Calculated properties

2H-silicon carbide (P63mc, #186) (under uniaxial strain of +2.4% in the [0001] direction) was studied in GFN1-xTB (tight binding), where its E_strain equals 8.704 meV atom⁻¹ and its uniaxial stress (+ tensile, − compressive) equals 10.19 GPa.
the hafnium niobium boride HfNbB2 (R-3m, #166) was studied in PBE, where its D(E) averaged from about 0.2 eV below to about 0.2 eV above E_F equals 0.383 states/eV per atom and its average electron speed at the Fermi level equals 6.299 10⁵ m/s.
magnesium oxide (MgO) (at 6 gigapascals) was studied in PW91, where its cell volume per atom equals 9.4 A^3/atom. In the lab, MgO (Fm-3m) at ambient pressure shows a volume of 9.33 Å³/atom (298 K, diffraction).
Al4P3As (P-4m2, #115) (keeping the Ga4P3As lattice) was studied in PBEsol, where its average nearest-neighbor distance ⟨d_NN⟩ equals 2.370 angstrom and its mean Al-site bond distance (CN = 4) equals 2.378 angstrom.
Within PET-OMAD-S (machine-learned potential), strontium hexaboride (SrB6) (Pm-3m, #221) is found to have a bulk modulus K of 132 GPa.
lithium calcium germanate (Li2CaGeO4) (I-42m, #121) ((001) biaxial strain, ε = +4.5%) was studied in HSEsol, where its theoretical bandgap equals 5.65 eV.
Ta2VNbC2 (P3m1) was studied in PBEsol, where its bulk modulus K equals 250 GPa.
Within PBEsol, the titanium tantalum niobium carbide TiTaNb2C4 (I-4m2, #119) is found to have a heat of formation of -0.75 eV per atom.
BeCdSSe (P3m1, #156) was studied in LDA, where its heat of formation equals -0.72 eV per atom.
Within PBEsol, elpasolite InNaK2F6 is found to have a cell volume per atom of 15.8 A^3/atom.
β-brass (ZnCu) (Pm-3m, #221) (at 8 gigapascals) was studied in MACE-MPA-0 (machine-learned potential), where its cell volume per atom equals 12.2 A^3/atom. Experimentally, ZnCu (Pm-3m) at ambient pressure has a volume of 12.77 Å³/atom (diffraction).
Within GW (G0W0 from PBEsol), indium phosphide (InP) ((111) biaxial strain, ε = -0.75%) is found to have a theoretical smallest direct gap of 1.199 eV. When unstrained InP (sphalerite, F-43m) is measured, the band gap is 1.35 eV (at Γ).